{"formula": "ZnSi3C2N2", "sg": "Pmn21", "xc": "r²SCANh", "net spin moment [Bohr magnetons per atom]": 0.00}
{"formula": "TiPt5Hg2", "sg": "I4/mmm", "xc": "r²SCAN", "modulus of rigidity [GPa]": 47, "E [GPa]": 128}
{"formula": "Pt3Au", "sg": "P4/mmm", "case": "(0 0 1)-oriented surface", "xc": "r²SCAN", "ΔE_H* (r2SCAN) [eV]": -0.05, "ΔE_S* (r2SCAN) [eV]": -0.47, "r²SCAN adsorption energy difference ΔE_H* − ΔE_S* [eV]": 0.42}
{"formula": "P4O6", "sg": "P21/m", "xc": "r²SCAN+rVV10", "enthalpy of formation [eV per atom]": -1.63, "expt.": "formation enthalpy = -1640 kJ/mol (298 K, relative to white phosphorus)"}
{"formula": "YNiPt2", "sg": "P63/mmc", "xc": "r²SCAN", "net spin moment [Bohr magnetons per atom]": 0.24}
{"formula": "SnOF2", "sg": "Pnma", "xc": "r²SCAN", "electronic dielectric permittivity εel (r2SCAN meta-GGA)": 2.73}
{"formula": "Rb3PbLa4Ta5O21", "sg": "P21/m", "xc": "r²SCAN", "computed band gap [eV]": 3.96}
{"formula": "CaMg2Te3", "sg": "P63/mmc", "xc": "a search for surface states (r²SCAN+rVV10)", "remark": "may differ on a face or cut of like energy", "computed in-gap extent of unoccupied surface states below the bulk CBM [eV]": 0.00, "computed extension of filled surface states into the gap from the valence band edge [eV]": 0.00, "computed combined extension of occupied and unoccupied surface states into the gap [eV]": 0.00}
{"formula": "Cr2Zr2GeO12", "sg": "Pbcn", "xc": "r²SCAN", "enthalpy of formation [eV per atom]": -2.42}
{"formula": "Zn2NiO4", "sg": "Cmmm", "xc": "r²SCAN", "max. atomic moment [μ_B]": 0.51, "volume magnetization μ0M [T]": 0.13, "modulus of the electron spin polarization P(EF) [%]": 24, "energetic preference for ferromagnetism over the lowest-lying alternative ordering [meV per magnetic atom]": 28}
{"formula": "CsCdSb", "sg": "P4/nmm", "case": "elements: metals", "xc": "r²SCAN+rVV10", "ΔE for the lowest-energy site swap of two unlike atoms [eV]": 2.73}
{"formula": "TlSr2ScV2O10", "sg": "P-1", "case": "neutral oxygen vacancy (Vac_O)", "xc": "r²SCAN", "vacancy-induced Δμ_tot [μ_B]": 0.00}
{"formula": "Heusler Ru2TiAl", "xc": "r²SCAN", "bulk elastic modulus [GPa]": 227}
{"formula": "La31IrO48", "sg": "R-3", "xc": "HSE06", "average volume per atom [Å³ per atom]": 18.0}
{"formula": "MgZnBe2Te4", "sg": "P21", "xc": "HSE06", "computed band gap [eV]": 2.79}
{"formula": "Li2SnSe3", "sg": "Cmc21", "xc": "r²SCAN+rVV10", "modulus of rigidity [GPa]": 11, "E [GPa]": 30}
{"formula": "BaSc3S4", "sg": "I4/mmm", "case": "non-spin-polarized", "xc": "r²SCAN", "enthalpy of formation [eV per atom]": -1.88}
{"formula": "HfCoGa5", "sg": "P4/mmm", "case": "(1 0 2)-oriented surface, non-spin-polarized", "xc": "r²SCAN", "surface energy σ [J/m²]": 1.21}
{"formula": "Zr19Te21", "sg": "P31m", "xc": "r²SCAN", "computed band gap [eV]": 0.00}
{"formula": "ZrFeCo", "sg": "Imma", "case": "(3 0 1)-oriented surface", "xc": "r²SCAN", "WF [eV]": 3.81}
{"formula": "Nb3VO6(SO4)4", "sg": "P-1", "xc": "HSE06", "computed smallest direct gap [eV]": 4.16, "computed fundamental gap including spin–orbit effects [eV]": 4.16}
{"formula": "hexagonal Y2O3", "sg": "P-3m1", "case": "non-spin-polarized", "xc": "r²SCAN", "enthalpy of formation [eV per atom]": -3.82, "expt.": "Y2O3 (cubic, Ia-3): formation enthalpy = -455.4 kcal/mol (298 K)"}
{"formula": "CaNb2O6", "sg": "P21/c", "xc": "r²SCAN", "enthalpy of formation [eV per atom]": -3.12, "expt.": "CaNb2O6 (Pbcn): formation enthalpy = -2664 kJ/mol (powder, 298.15 K)"}
{"formula": "CuBeGePN4", "sg": "I-4", "case": "(1 2 3)-oriented surface", "xc": "r²SCAN", "remark": "may be polar", "surface energy σ [J/m²]": 1.95}
{"formula": "Sc4CO3", "sg": "Pm-3m", "xc": "r²SCAN", "modulus of rigidity [GPa]": 140, "E [GPa]": 337}
{"formula": "CsNi3In4", "sg": "R-3m", "xc": "r²SCAN+rVV10", "average volume per atom [Å³ per atom]": 23.0}
{"formula": "Tl2CuVSe4", "sg": "C2", "case": "(1 1 0)-oriented surface", "xc": "r²SCAN+rVV10", "surface energy σ [J/m²]": 0.26}
{"formula": "ZrCo4B4", "sg": "P42/n", "case": "non-spin-polarized", "xc": "r²SCAN", "computed band gap [eV]": 0.00}
{"formula": "ScAlO3 perovskite", "xc": "DD-r²SCANH", "computed band gap [eV]": 7.66}
{"formula": "CsAu3S2", "sg": "P-3m1", "xc": "r²SCAN+rVV10", "mass per unit volume [g/cm^3]": 7.84, "E_coh [eV per atom]": 3.58}
{"formula": "Lu2Ge2Se5", "sg": "P-3m1", "xc": "r²SCAN+D4", "enthalpy of formation [eV per atom]": -1.16}
{"formula": "KTi3Si3As3", "sg": "Fmmm", "xc": "r²SCAN", "average volume per atom [Å³ per atom]": 20.1}